## InScSi2O7 (C2)
PBE results
lowest optical-branch frequency at the BZ center (negative for an imaginary mode): 124.7 cm⁻¹

## WNb$_{2}$ (#164), under biaxial strain of +1% in the (0001) plane
LDA results
volume: 16.6 Å3/atom

## ordered InSb$_{0.5}$As$_{0.5}$ (#99)
LDA results
remark: without LO-TO splitting
maximum zone-center phonon frequency (no LO-TO splitting): 167 cm⁻¹

## ordered Si$_{0.5}$Ge$_{0.3}$Sn$_{0.2}$ (#160), -1.2% uniaxial strain parallel to [0001]
LDA results
density of states N(E) averaged over approximately E$_{F}$ ± 0.2 eV: 0.037 states/eV per atom
strain energy E$_{s}$: 1.552 meV/atom
axial stress under uniaxial loading (tensile positive): -1.814 GPa

## InS, free-standing 2D crystal
PBE results
average in-plane Young's modulus of the sheet: 25.75 N/m

## ordered NiGa$_{0.4}$Al$_{0.6}$ (#123)
PET-OMat-S (machine-learned potential) results
volume: 12.1 Å3/atom

## Nb3MoS8 (Pmm2), -1% uniaxial strain along [001]
vdW-DF-C09 results
remark: doubtful
density of states N(E) averaged over approximately E$_{F}$ ± 0.4 eV: 0.580 states/eV per atom

## Cu$_{2}$ZnSiO$_{4}$ (#164)
MACE-MPA-0 (machine-learned potential) results
bulk modulus K: 134 GPa

## CsBe$_{3}$FeF$_{9}$ (#1)
PBE+U results
volume: 14.9 Å3/atom

## CdMnSSe (#8), -1.5% biaxial (001) strain at constant perpendicular cell length
PBEsol results
largest single-site spin moment (m$_{max}$): 4.056 μ_B
strain energy E$_{s}$: 4.708 meV/atom
avg. in-plane stress (+ = tension): -2.017 GPa

## NaNbOH$_{3}$ (#2), 9 GPa
r2SCAN results
volume: 9.4 Å3/atom

## Co$_{3}$IrSi$_{4}$ (#146)
PET-OMat-S (machine-learned potential) results
volume: 11.6 Å3/atom

## Mn$_{3}$Fe$_{3}$Ni$_{4}$ (#123)
PET-OMat-S (machine-learned potential) results
bulk modulus K: 108 GPa

## Fe2CoCu (P2/m), +2.4% biaxial strain in the (001) plane
CHGNet 0.3.0 (machine-learned potential) results
volume: 11.8 Å3/atom

## Hf2MoVO8 (Cmm2)
PBEsol results
volume: 11.4 Å3/atom

## Bi$_{2}$Te$_{3}$ (#166), under biaxial strain of -0.8% in the (0001) plane
GFN1-xTB (tight binding) results
volume: 30.1 Å3/atom
expt.: unstrained Bi2Te3 (R-3m): volume = 33.95 Å³/atom (diffraction)

## AuInO$_{2}$ (#166), -3% uniaxial strain parallel to [11-20]
r2SCAN results
remark: doubtful: the gap is so narrow that the bands may be crossed or inverted
theoretical VBM–CBM gap: 0.13 eV

## Mg2CdHg2Te5 (I-4m2), +1.5% biaxial strain in the (110) plane
LDA results
hole conductivity effective mass (directional harmonic mean): 0.131 m0
strain energy E$_{s}$: 1.704 meV/atom
avg. in-plane stress (+ = tension): 0.559 GPa

## BaSrHf2O6 (No. 123), pressurized to 12 GPa
PBE results
volume: 13.5 Å3/atom

## BaSrTi$_{2}$O$_{6}$ (#25), +2.4% uniaxial strain parallel to [001]
PBEsol results
CBM effective mass: 0.69 m0

## L12 Ni$_{3}$Mn
AM05 results
remark: doubtful
Fermi velocity averaged over the Fermi surface: 2.140 10⁵ m/s

## ordered Mg$_{0.6}$Zn$_{0.4}$O (#166)
PBEsol results
hole conductivity effective mass (directional harmonic mean): 1.087 m0

## ordered W$_{0.25}$Mo$_{0.75}$O$_{2}$ (#187), -2% uniaxial strain parallel to [1-100]
rev-vdW-DF2 results
hole conductivity effective mass (directional harmonic mean): 0.558 m0
strain energy E$_{s}$: 6.543 meV/atom
axial stress under uniaxial loading (tensile positive): -8.943 GPa

## Ga$_{2}$S$_{3}$ (#164), same cell size and shape as In$_{2}$S$_{3}$
PET-OMat-S+D3(BJ) (machine-learned potential) results
bulk modulus K: 10 GPa
expt.: Ga2S3 (Cc): bulk modulus = 47 GPa (powder, high-pressure X-ray diffraction)

## Mg$_{6}$CdZnO$_{8}$ (#123), under biaxial strain of -0.75% in the (001) plane
PBE results
theoretical lowest direct band-gap energy E$_{dir}$: 2.901 eV

## TaWSe2Te2 (P3m1)
r2SCAN results
density of states N(E) averaged over approximately E$_{F}$ ± 0.2 eV: 0.470 states/eV per atom

## RbC$_{8}$ (#191), under biaxial strain of +2% in the (0001) plane
PBEsol results
a-axis length: 5.058 angstrom
cell length c: 5.506 angstrom
mass per unit volume: 2.472 g/cm3
mean nearest-neighbour distance: 1.643 angstrom
shortest Rb–neighbor distance in the first coordination shell: 3.117 angstrom
longest Rb–X distance (X = first-shell neighbor): 3.117 angstrom

## Mo2Ir (Fm-3m), on the lattice of Mo2Co
WC results
theoretical VBM–CBM gap: 0.00 eV

## Al2MoO6 (P42/mnm)
PBE results
CBM effective mass: 0.96 m0

## ordered Zr$_{0.4}$Ti$_{0.6}$N (#12)
SCAN results
remark: doubtful: it includes the strain energy of another functional's geometry
formation energy from the elements: -1.94 eV per atom

## ordered Mg$_{0.75}$Zn$_{0.25}$O (#166)
PBE results
lowest optical-branch frequency at the BZ center (negative for an imaginary mode): 113.8 cm⁻¹

## ordered In$_{0.75}$Ga$_{0.25}$P (#215), -2% uniaxial strain parallel to [110]
PBE results
strain energy E$_{s}$: 3.026 meV/atom
axial stress under uniaxial loading (tensile positive): -1.928 GPa